Computed values

[hybrid DFT (HSE06)] Al2GeO5 (Cmcm), (001) facet, film thickness 4.7 Å: calculated band gap = 4.15 eV
[hybrid DFT (HSE06)] PtCu5Zn6 (Immm), (001) facet, film thickness 11.5 Å: calculated band gap = 0.00 eV
[DFT (PBEsol)] Pd6BBi2 (Fm-3m): calculated band gap = 0.00 eV
[PBEsol+D3] Cd5ZnO6 (C2/m): calculated band gap = 0.00 eV; vs expt.: Cd5ZnO6 (alloy, Fm-3m): optical gap = 2.88 eV (film, optical absorption)
[DFT (PBEsol)] Sc2CoSi2 (C2/m), (010) facet, film thickness 3.9 Å: calculated band gap = 0.00 eV
[PBEsol+DMFT] PtNi2Ag3O6 (C2/m), (010) facet, film thickness 13.5 Å: calculated band gap = 0.00 eV
[DFT (r2SCAN)] Mo5Sn (Cmmm): calculated band gap = 0.00 eV
[hybrid DFT (HSE06)] bismuth tantalate (Cm), (010) facet, film thickness 3.9 Å: calculated band gap = 4.62 eV; vs expt.: bulk BiTaO4 (phase not stated): band gap = 2.6 eV
[sX-LDA] LaPt (Fm-3m), (110) surface, 4.2 Å film: calculated band gap = 0.00 eV; vs expt.: bulk LaPt (Cmcm): band gap = 0 eV (a metal, no gap)
[hybrid DFT (HSE06)] Ag2SnSe3 (Imm2), (010) facet, film thickness 18.9 Å (remark: doubtful): calculated band gap = 0.32 eV; vs expt.: bulk Ag2SnSe3 (phase not stated): band gap = 0.81 eV (293 K, photoelectric gap, photoconductivity)
[HSE12s+SOC] In3SnBi (C2/m), (001) surface, 10.6 Å film: calculated band gap = 0.00 eV
[DFT (LDA)] BaMg6Au4 (P-6m2): calculated band gap = 0.00 eV
[HSE12s] RbLiTeCl6 (P312): calculated band gap = 3.90 eV
[hybrid DFT (HSE06)] Pt6Ga8Ge (R-3), (10-11) facet, film thickness 11.8 Å: calculated band gap = 0.00 eV
[DFT (PBEsol)] BaMgBiH (P3m1), (11-20) facet, film thickness 7.2 Å: calculated band gap = 1.15 eV
[hybrid DFT (HSE06)] Mg2RhAl3 (P63/mmc): calculated band gap = 0.00 eV
[DFT (r2SCAN)] MnCoGe (Pnma), (001) facet, film thickness 10.5 Å: calculated band gap = 0.00 eV
[hybrid DFT (HSE06)] CaHf2Ir2 (I4/mmm): calculated band gap = 0.00 eV
[HISS] Cu2SnP2 (P-3m1): calculated band gap = 0.00 eV
[hybrid DFT (HSE06)] Ti6GaN (R-3), (11-20) surface, 11.5 Å film: calculated band gap = 0.00 eV
[hybrid DFT (HSE06)] Au2Sn3 (P63/mmc), (0001) facet, film thickness 19.7 Å: calculated band gap = 0.00 eV
[r²SCAN+rVV10] Ta4W4Mo3 (C2/m): calculated band gap = 0.00 eV
[HSE06+D3(BJ)] TaSn3S6Se2 (Pm), nanosheet, number of layers: 2: calculated band gap = 0.00 eV
[DFT (PBEsol)] Hf6MoAl (I4/mmm), (100) surface, 4.5 Å film: calculated band gap = 0.00 eV
[hybrid DFT (HSE06)] RbAg3Te2 (C2/m): calculated band gap = 2.60 eV
[DFT (PBEsol)] TiRu2Pt2Al3 (P4mm), (110) surface, 6.5 Å film: calculated band gap = 0.00 eV
[hybrid DFT (HSE06)] SrZrPt2, slab cut parallel to the (110) plane, ca. 10 Å thick, in the ordered crystal's own setting, outermost Sr sites occupied by Ba: calculated band gap = 0.00 eV
[hybrid DFT (HSE06)] InGa3Al2N6 (C2), (100) facet, film thickness 9.6 Å: calculated band gap = 2.70 eV
[DFT (r2SCAN)] Heusler TiNi2Ga (Fm-3m), (110) surface, 8.2 Å film: calculated band gap = 0.00 eV
[DFT (LDA)] Y3Ni2Si2 (Immm), (010) facet, film thickness 4.1 Å: calculated band gap = 0.00 eV
[hybrid DFT (HSE06)] SrRh2 (P63/mmc), (10-10) facet, film thickness 4.7 Å: calculated band gap = 0.00 eV; vs expt.: bulk SrRh2 (C15, Fd-3m): band gap = 0 eV (a metal, no gap)
[HSEsol+SOC] BaCaAu2As2 (P-3m1), (11-20) facet, film thickness 11.1 Å (remark: doubtful: so small a gap may close between the k-points): calculated band gap = 0.09 eV